Crystal, Symmetry, System, Method, Remark, Computed band gap [eV], lab value
CsBiS2, R3m, -, DD-r2SCANH, -, 2.12, CsBiS2 (γ): band gap = 1.1 eV
La2Rh4Zn5In, Cmmm, -, HSEsol, -, 0.00, -
ordered In0.75Ga0.25P0.75As0.25, Amm2, (001) plane strained biaxially by +3%, GW (G0W0@r2SCAN), -, 0.90, -
Cd3InAlS6, R3m, -, AK13, doubtful: the gap is so narrow that the bands may be crossed or inverted, 0.12, -
B2NP, Pmc21, (100) plane strained biaxially by -3.6%, LDA, -, 0.63, -
Y2CuAgC, P4/mmm, -, HSE06, -, 0.00, -
ordered Mg0.5Cd0.5MoN2, P-3m1, -, r2SCAN, -, 0.00, -
tellurium(IV) oxide, C2, under 1.5 GPa, BEEF-vdW, -, 3.12, "TeO2 (P41212) at ambient pressure: band gap = 3.58 eV (powder, 295 K, diffuse reflectance)"